According to RPBE, a film, in (0001) orientation, of Ir$_2$Ni (about 13 Å thick ({111} on the underlying cubic axes), with Rh for the outermost Ir) has a vacuum work function of 5.0 eV.
According to DFT (LDA), the (0001) surface plane of Ti$_3$Pb [P6$_3$/mmc] (4.7 Å film) has a vacuum work function of 4.0 eV.
At the DFT-r2SCAN level, the (100) surface plane of NaFeAs [P4/nmm] (9.8 Å film) (remark: doubtful) shows a vacuum work function of 3.3 eV. As measured, NaFeAs (P4/nmm) has a work function of 2.45 eV (on the (001) face, by laser photoemission, on a cleaved crystal).
According to DFT-PBEsol, the (11-20) surface of GaAlSb2 [R3m] (6.5 Å film) has a vacuum work function of 4.8 eV.